VTe2 (P63mc) was studied in vdW-DF2, where its DOS within ~0.2 eV of E_F equals 0.825 states/eV per atom, its DOS spin polarization near E_F equals 57.19 % and its largest atomic spin magnetic moment equals 1.397 Bohr magnetons. Within DFT-PBEsol, In5NSb4 (R3m) is found to have a V/N of 30 Å^3/atom. Mg2Cd5Se2Te5 (R3m, #160) was studied in SevenNet-l3i5+D3(BJ) (machine-learned potential), where its bulk elastic modulus equals 40 GPa. Within LDA+U, Cs2KCrF6 (Fm-3m) is found to have a bulk elastic modulus of 51 GPa. PbSnBeMgAs4 (C2, #5) (C2 ordering) was studied in TM (remark: doubtful: it includes the strain energy of another functional's geometry), where its formation energy from the elements equals -0.1 eV/atom. Mn2La2CSi2 (C2/m, #12) was studied in PET-OMat-S (machine-learned potential) (remark: without LO-TO splitting), where its highest Γ-point phonon frequency equals 745 cm^-1. C7H13Cl2N (P212121, #19) was studied in r2SCAN+D3(BJ)-ATM, where its V/N equals 9 Å^3/atom. In experiments on it, the volume is 9.96 Å³/atom (293 K, diffraction). Within DFT-r2SCAN, D022 Pd3Nb (I4/mmm, #139) ((110)-plane biaxial strain: -3%) is found to have a DOS within ~0.2 eV of E_F of 0.445 states/eV per atom, a mean carrier speed at the Fermi energy of 4.718 10⁵ m/s, a ΔE vs. the undeformed cell of 35.12 meV/atom and a mean biaxial stress (tension positive) of -12.44 GPa. Within DFT-HSE06, H4FeNBr3 (P63, #173) is found to have a magnetic moment of 0.4 μ_B/atom. Within DFT (LDA), V2MoO6 (P-31m) is found to have a magnetic moment of 0.4 μ_B/atom. Al5Cu4Co (C2/m, #12) was studied in MACE-MPA-0 (machine-learned potential), where its V/N equals 14 Å^3/atom. Within DFT-PBEsol, Ti5N4 (R-3m, #166) is found to have a DOS within ~0.2 eV of E_F of 0.624 states/eV per atom.